First-principles data

Compound & Symmetry & Case & Method & Remark & Result & lab value \\
\hline
SrCo2As2 & I4/mmm & - & GGA-PBEsol & - & density of states within about 0.2 eV of the Fermi level 0.734 states/eV per atom; spin polarisation near the Fermi level 30.61 %; largest spin moment on one atom 0.391 μB & - \\
dimercury dichloride & Pm-3m, cubic & - & PET-OMat-S (machine-learned potential) & doubtful: it includes the strain energy of another functional's geometry & energy relative to the I4/mmm structure 456.7 meV/atom & - \\
Heusler Co2FeSi & - & - & PBE+D2 & doubtful: it includes the strain energy of another functional's geometry & formation energy -0.3 eV/atom & formation enthalpy -154 kJ/mol, or -0.398 eV/atom (powder, 298 K, high-temperature direct synthesis calorimetry) \\
CdI2 & - & sheet, +1% biaxial strain in its plane & r²SCAN & - & electron effective mass 0.49 m_e & - \\
BAl2N3 & Immm, orthorhombic & - & GGA-PBE & - & hole mass (harmonic mean over directions) 0.587 m_e & - \\
1T-hafnium(IV) selenide & - & +1.5% shear deformation between [11-20] and [0001] & optB88-vdW & - & energy relative to the unstrained cell 0.180 meV/atom; shear stress 0.155 GPa & - \\
In2Ga2AsSb3 & R3m, rhombohedral & - & PET-OMAD-S (machine-learned potential) & - & bulk modulus 46 GPa & - \\
VTaO4 & Cmmm, orthorhombic & - & MS2 & - & magnetic moment 0.3 μB/atom & - \\
Zn3InAlO6 & R3m & +1% uniaxial strain along [0001] & GGA-PBEsol & - & mean transverse strain -0.307 % & - \\
SnSi5 & Imm2, orthorhombic & - & GGA-PBEsol & without LO-TO splitting & highest zone-center phonon 497 cm-1 & - \\
indium(III) phosphide & P63mc, hexagonal & at the lattice parameters of InAs & GGA-PBE & - & bulk modulus 33 GPa & unstrained InP (F-43m): bulk modulus 73 GPa \\
PtS & P42/mmc & +1.5% biaxial strain in the (100) plane & PET-OMAD-S (machine-learned potential) & - & volume 19 Å³/atom & unstrained PtS (P42/mmc): volume 18.36 Å³/atom (diffraction) \\